In3BN2P2 (P-4m2) (-1.5% biaxial strain in the (001) plane) was studied in r2SCAN (remark: without LO-TO splitting), where its highest optical phonon frequency at Γ equals 655 cm⁻¹.
β-germanium nitride ((101̄0) biaxial strain, ε = -1%) was studied in r2SCAN, where its energy relative to the unstrained structure equals 2.878 meV atom⁻¹ and its average in-plane stress (tensile positive) equals -3.774 GPa.
NiAs-type PtSn (P63/mmc) (-1.5% biaxial strain in the (0001) plane) was studied in revTPSS, where its cell volume per atom equals 19.5 Å³/atom. In the lab, unstrained PtSn (P63/mmc) shows a volume of 19.78 Å³/atom (diffraction).
Within HSE06, RbNaLi2S2 (P4mm) is found to have a calculated bandgap energy of 3.40 eV.
Within r2SCAN, NaScRuH6 (F-43m) (remark: without LO-TO splitting) is found to have a highest optical phonon frequency at Γ of 1942 cm⁻¹.
Zn₂HgCdSe₄ (P4̄2m) was studied in HSE06, where its cell volume per atom equals 26.0 Å³/atom.
Ru₂Zr₂Ca (I4/mmm) was studied in PBEsol+DMFT, where its largest local d moment surviving at long times in the paramagnet equals 0.034 Bohr magnetons, its maximum instantaneous local moment of a d shell equals 1.469 Bohr magnetons and its m*/m_band equals 1.064.
Sr₂LiNS (P4/mmm) was studied in HSE06, where its calculated lowest direct bandgap equals 1.418 eV and its directionally averaged hole effective mass (harmonic mean) equals 0.731 m₀.
Within HSE06, Sn₃Ge₃S₂Se₂Te₂ (Cm) (remark: doubtful: it relaxed to a cell whose proportions differ from the given one's by over 8%) is found to have a calculated lowest direct bandgap of 0.946 eV.
Within PBEsol, gallium niobate (I4₁md) is found to have an elastic stiffness constant C13 of 156.4 GPa, an elastic stiffness constant C33 of 393.0 GPa, an elastic stiffness constant C44 of 73.60 GPa, a Voigt-Reuss-Hill Poisson ratio ν_VRH of 0.322, a longitudinal acoustic velocity (polycrystalline average) of 7.523 km s⁻¹ and a vt (polycrystal) of 3.858 km s⁻¹.
In₃AuAs₂Te₂ (P4̄m2) (pressure: 8 GPa) was studied in r2SCAN, where its relative volume variation equals -10.84 %.
K2Po (I4/mmm) was studied in PBEsol, where its cell volume per atom equals 47.2 Å³/atom.
TlAg₂PO₄ (I4̄2m) was studied in PBEsol, where its directionally averaged hole effective mass (harmonic mean) equals 1.332 m₀.
C14 VBe₂ (P6₃/mmc) was studied in r2SCAN+D3(BJ)-ATM, where its density of states within about 0.4 eV of the Fermi energy equals 0.733 states/eV per atom.
Within HSE06, CsLiHgS2 (I-4m2) is found to have a cell volume per atom of 26.2 Å³/atom.
Within PBEsol, SnY₂MgN₄ (I4̄2m) (remark: without LO-TO splitting) is found to have a highest optical phonon frequency at Γ of 601 cm⁻¹.
TiTa2Ir (P42/mmc) was studied in LDA, where its calculated bandgap energy equals 0.00 eV.
Within PET-OMat-S (machine-learned potential), CoV (Pm-3m) is found to have a formation enthalpy of -0.09 eV atom⁻¹.
WZn₂MgP₄ (I4̄2m) was studied in LDA, where its calculated bandgap energy equals 0.00 eV.
CoLaH₆ (R3̄m) ((0001) biaxial strain, ε = -0.5%) was studied in r2SCAN (remark: without LO-TO splitting), where its highest optical phonon frequency at Γ equals 1980 cm⁻¹.
Within PBEsol, YLa₃Se₆ (P3m1) is found to have a directionally averaged hole effective mass (harmonic mean) of 0.341 m₀, an isotropic shear modulus μ (Hill approximation) of 15.41 GPa, a VRH Young's modulus of 42.20 GPa, an elastic stiffness constant C11 of 83.48 GPa and an elastic stiffness constant C12 of 56.67 GPa.
Within PET-OMat-S (machine-learned potential), moissanite-6H (silicon carbide) (remark: without LO-TO splitting) is found to have a highest optical phonon frequency at Γ of 930 cm⁻¹. When SiC (3-layer polytype, F-43m) is measured, the highest zone-centre phonon is 795 cm⁻¹ (Raman).
Within HSE06, BeHg3S2Se2 (Fmm2) (+1% biaxial strain in the (001) plane) is found to have a length of lattice vector a of 8.225 Å, a b-axis length of 8.320 Å, a lattice parameter c of 11.29 Å, a density ρ of 7.160 g cm⁻³, a mean distance to the closest neighbouring atom of 2.327 Å and a minimum first-shell distance around Be of 2.107 Å.
Mg₃Ba₃Sb₂AsH₃ (R3) was studied in WC, where its directionally averaged hole effective mass (harmonic mean) equals 0.422 m₀ and its ΔE_mix vs. P3m1 BaMgAsH and P3m1 BaMgSbH equals 2.292 meV atom⁻¹.